GaAl5As6 (space group Pmm2, no. 25), (001)-plane biaxial strain: +3% by DFT (PBE) → lattice constant a 4.179 Å, lattice constant b 12.54 Å, lattice constant c 5.564 Å, density 3.725 g/cm³, mean distance to the nearest neighbour 2.509 Å, shortest distance from As to its first shell of neighbours 2.505 Å
LiSbO2 (space group P4mm, no. 99) by rev-vdW-DF2 → lattice constant a 3.794 Å, lattice constant c 4.060 Å, density 4.565 g/cm³, mean distance to the nearest neighbour 1.997 Å
In7GaAsSb7 (space group R3m, no. 160), uniaxial strain ∥ [0001]: +1.2% by DFT (PBE) → lattice constant a 4.613 Å, lattice constant c 91.55 Å, density 5.317 g/cm³, mean distance to the nearest neighbour 2.809 Å, shortest distance from Ga to its first shell of neighbours 2.722 Å, longest distance from Ga to its first shell of neighbours 2.782 Å
AuPbO2 (space group P6_3/mmc, no. 194), uniaxial strain ∥ [0001]: +0.8% by DFT (PBE) → lattice constant a 3.741 Å, lattice constant c 12.54 Å, density 9.531 g/cm³, mean distance to the nearest neighbour 2.111 Å, shortest distance from O to its first shell of neighbours 2.001 Å, longest distance from O to its first shell of neighbours 2.001 Å
Re3Ir (space group I4/mmm) by r2SCAN meta-GGA → lattice constant a 3.875 Å, lattice constant c 7.752 Å, density 21.42 g/cm³, mean distance to the nearest neighbour 2.740 Å, shortest distance from Ir to its first shell of neighbours 2.740 Å, longest distance from Ir to its first shell of neighbours 2.740 Å
Mo2GaC MAX phase (space group P6_3/mmc, no. 194), uniaxial strain ∥ [1-100]: -0.8% by DFT (PBEsol) → lattice constant a 3.017 Å, lattice constant c 13.13 Å, density 8.744 g/cm³, mean distance to the nearest neighbour 2.257 Å, shortest distance from Ga to its first shell of neighbours 2.738 Å, longest distance from Ga to its first shell of neighbours 3.035 Å; vs lab value: unstrained Mo2GaC (MAX phase, P63/mmc): a = 3.01, c = 13.18 Å; unstrained Mo2GaC (P63/mmc): density 8.79 g/cm³ (theoretical density from lattice parameters)
Mg2CdZn3Se6 (space group P3m1, no. 156), (11-20)-plane biaxial strain: -0.5% by DFT (PBEsol) → lattice constant a 4.084 Å, lattice constant c 20.16 Å, density 4.717 g/cm³, mean distance to the nearest neighbour 2.479 Å, shortest distance from Zn to its first shell of neighbours 2.433 Å, longest distance from Zn to its first shell of neighbours 2.482 Å
WMo3S8 (space group Imm2, no. 44), (010)-plane biaxial strain: +1.2% by PBE+D3(BJ) → lattice constant a 3.189 Å, lattice constant b 24.07 Å, lattice constant c 5.522 Å, density 5.706 g/cm³, mean distance to the nearest neighbour 2.408 Å, shortest distance from S to its first shell of neighbours 2.406 Å
MgY2NiCu (space group Cmmm, no. 65) by DFT (PBEsol) → lattice constant a 10.49 Å, lattice constant b 10.69 Å, lattice constant c 3.597 Å, density 5.342 g/cm³, mean distance to the nearest neighbour 2.729 Å
AlCl3 (space group C2/m, no. 12), (001)-plane biaxial strain: +1.2% by PBE+D3(BJ) → lattice constant a 6.013 Å, lattice constant b 10.41 Å, lattice constant c 6.183 Å, density 2.412 g/cm³, mean distance to the nearest neighbour 2.340 Å, shortest distance from Cl to its first shell of neighbours 2.339 Å; vs lab value: AlCl3 (C2/m): a = 5.914, b = 10.234, c = 6.148 Å (diffraction structure refinement, on the paper's own axes); unstrained AlCl3 (D015, C2/m): density 2.44 g/cm³
HfTi2VO8 (space group P2, no. 3), (010)-plane biaxial strain: +1.6% by DFT (PBEsol) → lattice constant a 4.684 Å, lattice constant b 5.423 Å, lattice constant c 5.036 Å, density 5.885 g/cm³, mean distance to the nearest neighbour 1.889 Å, shortest distance from Ti to its first shell of neighbours 1.871 Å
Ag3In4 (space group I4/mmm), -3% biaxial strain in the (001) plane by DFT-LDA → lattice constant a 2.987 Å, lattice constant c 30.36 Å, density 9.601 g/cm³, mean distance to the nearest neighbour 2.968 Å, shortest distance from Ag to its first shell of neighbours 2.959 Å, longest distance from Ag to its first shell of neighbours 2.990 Å
CdZnO2 (space group P3m1, no. 156), (0001)-plane biaxial strain: -1% by DFT (PBEsol) → lattice constant a 3.351 Å, lattice constant c 17.04 Å, density 6.306 g/cm³, mean distance to the nearest neighbour 2.044 Å, shortest distance from Cd to its first shell of neighbours 2.158 Å, longest distance from Cd to its first shell of neighbours 2.197 Å
In2GaAlSb4 (space group P-4m2, no. 115) by DFT (PBEsol) → lattice constant a 4.477 Å, lattice constant c 12.64 Å, density 5.331 g/cm³, mean distance to the nearest neighbour 2.711 Å, shortest distance from In to its first shell of neighbours 2.800 Å, longest distance from In to its first shell of neighbours 2.803 Å
Sc3InN4 (space group R-3m, no. 166), uniaxial strain ∥ [1-100]: +1.5% by DFT (PBE) → lattice constant a 3.268 Å, lattice constant c 31.32 Å, density 5.307 g/cm³, mean distance to the nearest neighbour 2.265 Å, shortest distance from In to its first shell of neighbours 2.322 Å, longest distance from In to its first shell of neighbours 2.358 Å
Cd5Zn3S7Se (space group P3m1, no. 156) by DFT (PBE) → lattice constant a 4.076 Å, lattice constant c 26.98 Å, density 4.541 g/cm³, mean distance to the nearest neighbour 2.474 Å
GeSi5 (space group C2/m, no. 12), (100)-plane biaxial strain: +3.6% by DFT (PBEsol) → lattice constant a 14.10 Å, lattice constant b 3.993 Å, lattice constant c 9.550 Å, density 2.757 g/cm³, mean distance to the nearest neighbour 2.384 Å, shortest distance from Ge to its first shell of neighbours 2.426 Å
HfV3Si4 (space group Pmm2, no. 25), (100)-plane biaxial strain: +1% by DFT (PBE) → lattice constant a 3.102 Å, lattice constant b 7.949 Å, lattice constant c 4.692 Å, density 6.369 g/cm³, mean distance to the nearest neighbour 2.557 Å, shortest distance from V to its first shell of neighbours 2.505 Å
cubic BN, external pressure of 1.5 GPa by r2SCAN meta-GGA → lattice constant a 3.605 Å, density 3.518 g/cm³, mean distance to the nearest neighbour 1.561 Å, shortest distance from B to its first shell of neighbours 1.561 Å, longest distance from B to its first shell of neighbours 1.561 Å, change in volume -0.380 %; vs lab value: BN (cubic (zincblende), F-43m) at ambient pressure: density 3.5 g/cm³ (X-ray lattice constant); BN (cubic, F-43m) at ambient pressure: a = 3.62 Å
Cr3FeSi4 (space group R3, no. 146), (0001)-plane biaxial strain: +3.6% by DFT (PBE) → lattice constant a 6.711 Å, lattice constant c 7.675 Å, density 5.395 g/cm³, mean distance to the nearest neighbour 2.341 Å, shortest distance from Si to its first shell of neighbours 2.220 Å, longest distance from Si to its first shell of neighbours 2.974 Å
LiPt7 (space group Fm-3m, no. 225) by r2SCAN meta-GGA → lattice constant a 7.800 Å, density 19.21 g/cm³, mean distance to the nearest neighbour 2.758 Å, shortest distance from Li to its first shell of neighbours 2.758 Å, longest distance from Li to its first shell of neighbours 2.758 Å; vs lab value: a = 7.725 Å (diffraction)
Li2CrF6 (space group P42/mnm), -0.5% uniaxial strain along [001] by DFT (PBEsol) → lattice constant a 4.577 Å, lattice constant c 8.782 Å, density 3.247 g/cm³, mean distance to the nearest neighbour 1.864 Å, shortest distance from Cr to its first shell of neighbours 1.818 Å, longest distance from Cr to its first shell of neighbours 1.836 Å
PbHf3Se8 (space group Cmmm, no. 65) by DFT (PBEsol) → lattice constant a 8.988 Å, lattice constant b 9.089 Å, lattice constant c 7.860 Å, density 7.109 g/cm³, mean distance to the nearest neighbour 2.618 Å, shortest distance from Hf to its first shell of neighbours 2.569 Å
HfZrTi2N4 (space group Pmmm, no. 47), (100)-plane biaxial strain: +1.2% by DFT (PBEsol) → lattice constant a 3.084 Å, lattice constant b 4.436 Å, lattice constant c 6.291 Å, density 8.133 g/cm³, mean distance to the nearest neighbour 2.192 Å, shortest distance from Hf to its first shell of neighbours 2.179 Å